Computed values

When K2CuTaSe4 (space group Fddd) is calculated with r2SCAN+rVV10, the Bader partial charge averaged over K sites is 0.84 e, the Bader partial charge averaged over Cu sites is 0.33 e, the Bader partial charge averaged over Ta sites is 1.74 e and the Bader partial charge averaged over Se sites is -0.94 e.
When K3Pm2TbS6 (space group C2/m) is calculated with r2SCAN+rVV10, the mean Bader basin volume V_Bader of K is 20.8 Å^3, the mean Bader basin volume V_Bader of Pm is 18.5 Å^3, the mean Bader basin volume V_Bader of Tb is 16.4 Å^3 and the mean Bader basin volume V_Bader of S is 33.8 Å^3.
We ran r2SCAN+rVV10 on Cs2LiGaP2 (space group Ibam) and found that its EFG Vzz (Cs) is -2.91 ×10²¹ V/m², its η of the EFG at Cs is 0.01, its abs(CQ) for Cs is 0.241 MHz, its highest NQR transition frequency for Cs is 0.052 MHz, its EFG Vzz (Li) is 0.147 ×10²¹ V/m² and its η of the EFG at Li is 0.30.
We ran r²SCAN on Ba2Pd6SiAs (space group R-3m) and found that its ε2^inter(3 eV) is 10 and its ε2^inter(5 eV) is 5.0.
We ran r²SCAN on Sr2Pt4Zn3Ge (space group P-4m2) and found that its N(EF) is 0.42 per eV per atom.
When ScSb (scandium antimonide) (space group P6_3/mmc) is calculated with r2SCAN+rVV10, the bulk modulus B0 is 73 GPa. In the lab, ScSb (Fm-3m) shows a bulk modulus of 58 GPa (powder, synchrotron X-ray diffraction under pressure).
When V5O12 (space group C2) is calculated with r2SCAN+U, the electron mass 7° off the c-axis is 9.7 m_0, the effective mass of electrons along the crystallographic b axis is 14 m_0 and the electron effective mass m* along a direction tilted 7° from the reciprocal axis a* is 40 m_0.
We ran r²SCAN on Ni8ZnSi2 (space group C2/m) and found that its calculated band gap Eg is 0.0 eV.
When Mg8AgZn2 (space group Immm) is calculated with r²SCAN, the EFG Vzz (Ag) is -3.24 ×10²¹ V/m², the η of the EFG at Ag is 0.42, the EFG Vzz (Zn) is -1.24 ×10²¹ V/m², the η of the EFG at Zn is 0.98, the abs(CQ) for Zn is 3.66 MHz and the highest NQR transition frequency for Zn is 0.972 MHz.
When BaAg2SiSe4 (space group I222) is calculated with r2SCAN+rVV10 shifted to the HSE06 gap, the static index of refraction (electronic only) is 2.56, the optical dielectric constant is 6.55, the real part of the complex refractive index at 589 nm is 2.77, the birefringence in the long-wavelength limit is 0.165, the birefringence at 589 nm is 0.229 and the energy at which direct absorption first reaches 1 per micrometre is 2.58 eV.
When CoGe13Si17P (space group Pm) is calculated with r²SCAN, the occupation n_3p per Si atom is 2.7, the barycentre of the filled part of the Si 3p band referenced to the Fermi energy is -3.90 eV, the occupation n_3p per P atom is 3.6 and the barycentre of the filled part of the P 3p band referenced to the Fermi energy is -3.98 eV.
When La5Pb3Se (space group P6_3/mcm) is calculated with r²SCAN, the N(EF) is 0.47 per eV per atom.
We ran r²SCAN on Ca2PdF6 (space group P4_2/mnm) and found that its maximum spin moment within an atomic sphere is 1.45 Bohr magnetons and its stabilization energy of the best altermagnetic state over the best competing magnetic state is -1.3 meV per magnetic atom.
When ScZr4Zn5 (space group P4/mmm) is calculated with r²SCAN, the shear modulus G is 48.2 GPa, the elastic modulus is 126 GPa, the Poisson's ratio ν is 0.30, the volumetric mass density is 6.67 g/cc, the bulk modulus under hydrostatic loading is 107 GPa and the universal anisotropy index A^U is 1.6.
When AlSeI (space group Pca21) is calculated with r2SCAN with spin–orbit coupling, the spin splitting ΔEVB is 210 meV, the k-linear spin-splitting coefficient of the valence band is 0.61 eV Å and the SOC-induced conduction-band spin splitting is 0.00 meV.
We ran r²SCAN on CaPdPtIn (space group F-43m) and found that its density of states at the Fermi level with spin-orbit coupling is 0.44 per eV per atom.
We ran r²SCAN on SrCu2SbAs (space group P4/nmm) and found that its wavelength at the reflectance minimum is 590 nm and its reflectance at the dip is 27 %.
When Chevrel-type CdMo6Se8 is calculated with r²SCAN, the wavelength at the reflectance minimum is 470 nm and the reflectance at the dip is 37 %.
When CaCoTeO5 (space group C2/c) is calculated with r2SCAN+U shifted to the HSE06 gap, the refractive index at 9° from [001] at a wavelength of 589 nm is 1.91, the RI at 589 nm (almost normal to the bc plane) is 1.95 and the RI at 589 nm (along b) is 1.97.
When Ag3PaF8 (space group I4/mmm) is calculated with r²SCAN, the effective mass of electrons in the (001) plane is 16 m_0 and the electron effective mass along c is 31 m_0.
We ran r²SCAN on Mn4FeCo3 (space group Immm) and found that its maximum spin moment within an atomic sphere is 3.27 Bohr magnetons.
We ran r²SCAN on Ba3Mg2 (space group P-3m1) and found that its mean imaginary dielectric constant ε₂ due to interband transitions at wavelengths of 800 to 2500 nm is 21.
When Ca3CoN3 (space group P63/m) is calculated with r²SCAN, the Curie–Weiss temperature is -72 K.
When TaNiIrAl (space group F-43m) is calculated with r²SCAN, the intraband plasma frequency is 2.88 eV, the rms electron group velocity at EF is 2.73 ×10⁵ m/s, the product of electrical resistivity ρ and carrier mean free path λ is 17.2 ×10⁻¹⁶ Ω m² and the degree of spin polarization of the current is -71 %.
We ran r²SCAN on Mg3AgIn2 (space group P4/mmm) and found that its volume-specific absorption cross-section σ_abs/V of a small sphere in H₂O (400–700 nm) is 7.8 μm²/μm³ and its volume-specific absorption cross-section σ_abs/V of a small sphere in H₂O (700–1350 nm) is 1.5 μm²/μm³.
We ran r²SCAN on Hg (elemental mercury) (space group Cmmm) and found that its real permittivity ε′ at 633 nm is 12 and its dielectric loss factor ε″ at 633 nm wavelength is 14.
When LaZnGa2 (space group Cmcm) is calculated with r²SCAN, the mean Bader basin volume V_Bader of La is 22.7 Å^3, the mean Bader basin volume V_Bader of Zn is 18.5 Å^3 and the mean Bader basin volume V_Bader of Ga is 21.3 Å^3.
We ran r²SCAN on YRu2GeP (space group I4mm) and found that its N(EF) is 0.32 per eV per atom.
When RbSmP4O12 (space group C2/c) is calculated with r²SCAN, the Bader partial charge averaged over Rb sites is 0.91 e, the Bader partial charge averaged over Sm sites is 2.40 e, the Bader partial charge averaged over P sites is 3.88 e and the Bader partial charge averaged over O sites is -1.57 e.
When Sr2IrO5 (space group Pnma) is calculated with r²SCAN, the electron effective mass mn* (density of states) is 4.2 m_0, the CB effective density of states at 300 K is 2.2e+20 per cm³, the CB1–CB2 separation within the CBM spin channel is 0.01 eV, the mh is 3.2 m_0, the m*_DOS,h is 6.1 m_0 and the VB effective density of states at 300 K is 3.8e+20 per cm³.
When EuNiIn2 (space group Cmcm) is calculated with r²SCAN, the μ0M is 0.94 T and the electron spin polarisation at εF is 48 %.
We ran r²SCAN on La3FeSiS7 (space group P6_3) and found that its volume is 22 A^3/atom.